NaCl-type HfC, (001) slab, 13.9 Å slab / RPBE / calculated bandgap: 0.00 eV
ordered SrSe0.5S0.5 in P4/mmm, no. 123, (110) slab, 12.4 Å slab / DFT-PBE / ionisation energy: 4.59 eV
MgZnHgTe3 in Imm2 / HSE03 / calculated bandgap: 1.36 eV
InGaTe5 in I-4, no. 82, (100) slab, 4.0 Å slab / DFT-PBE (remark: doubtful: it includes the strain energy of another functional's geometry) / specific surface energy: 0.17 J/m2
PtCoO2 in R-3m, Cu substituting for Co, 14.3% Cu / DFT-PBEsol (remark: doubtful) / total magnetic moment per cell: 1.65 μ_B
Co in Fm-3m, (001) surface, 8.8 Å film / DFT-PBE / net magnetization: 1.76 μB/atom
InGa2AsSb2 in P3m1, no. 156 / rSCAN / D(E) averaged from about 0.4 eV below to about 0.4 eV above EF: 0.058 states/eV per atom
TiNiGe2 in Pmn21, (010) surface, 11.8 Å film / DFT (LDA) / D(E) averaged from about 0.2 eV below to about 0.2 eV above EF: 0.593 states/eV per atom
SnS2 in Fd-3m, no. 227, (001) slab, 10.6 Å slab / PW91 / ionisation energy: 6.05 eV [experiment: SnS2 (2H polytype, hexagonal layered, P-3m1): ionisation energy 6.44 eV (single crystal, (001) face, 300 K, XPS valence band and secondary electron cut-off)]
Ti2CSi in Pmn2_1, no. 31, (100) slab, 4.5 Å slab / PET-OMat-S (machine-learned potential) / specific surface energy: 2.15 J/m2
WTiSe4, free-standing 2D crystal / DFT-PBEsol / average nearest-neighbor distance ⟨dNN⟩: 2.526 Å / height difference Δz between the highest and lowest atoms: 3.346 Å / lattice parameter b: 5.845 Å / average distance between Se and its 3 nearest neighbours: 2.540 Å
HfSiC2 in R3m, (11-20) surface, 8.3 Å film / DFT-PBE / EA: 3.03 eV
vacancy-ordered double perovskite Rb2PtCl6, Se on the Cl site, x_Se = 4.17% / PBEsol0 (remark: doubtful) / calculated largest energy gap near the Fermi level: 2.048 eV
Cd2ZnTe3 in Cm, no. 8, Ag on the Zn site, 1/5 substitution / DFT-PBEsol / energy of substitution: 1.18 eV
dhcp Cu, (0001) slab, 14.5 Å slab / DFT-PBEsol / D(E) averaged from about 0.2 eV below to about 0.2 eV above EF: 0.329 states/eV per atom
ordered GaP0.2As0.8 in R3m, no. 160, (11-20) slab, 4.0 Å slab / HSE06+D3(BJ) / calculated minimum direct band gap: 2.495 eV [experiment: bulk GaP0.2As0.8 (alloy, F-43m): band gap 1.62 eV (300 K)]
MoReS4 in Pmma / rev-vdW-DF2 / average volume per atom: 17.6 Å3/atom
Cu2GaBSe4 in I-4, no. 82, (100) slab, 10.8 Å slab / HSE03 / EA: 4.99 eV
BaSi2 in P6/mmm, no. 191, neutral Ba vacancy, 36-site supercell / DFT-PBEsol / mean outward NN displacement Δr around the defect: 0.014 Å / maximum displacement of a host atom from its unrelaxed position: 0.058 Å
beta-Si3N4 in P6_3/m, no. 176, (0001) slab, 7.3 Å slab / DFT-PBEsol (remark: doubtful: it includes the strain energy of another functional's geometry) / specific surface energy: 2.89 J/m2 [experiment: Si3N4 (phase not stated): mean surface energy 1.8 J/m² (powder, clean, not oxidised)]
TaTi2NbO8 in Pmmm / DFT-r2SCAN / theoretical density: 6.138 g/cm^3 / average nearest-neighbor distance ⟨dNN⟩: 1.997 Å / unit cell dimension a: 3.019 Å / lattice parameter b: 6.614 Å / unit-cell edge length c: 6.740 Å / average distance between Nb and its 6 nearest neighbours: 2.033 Å
rock-salt PbSe in Fm-3m, (001) surface, 12.5 Å film / DFT-r2SCAN / ionisation energy: 4.63 eV
HfPtSSe3 in Pm, no. 6, free-standing 2D crystal, 2-layer-thick film / DFT (LDA) (remark: doubtful) / EA: 5.04 eV
ZrNb3C4 in R-3m, neutral C interstitial, 32-atom cell / DFT-PBEsol / D(E) averaged from about 0.4 eV below to about 0.4 eV above EF: 0.316 states/eV per atom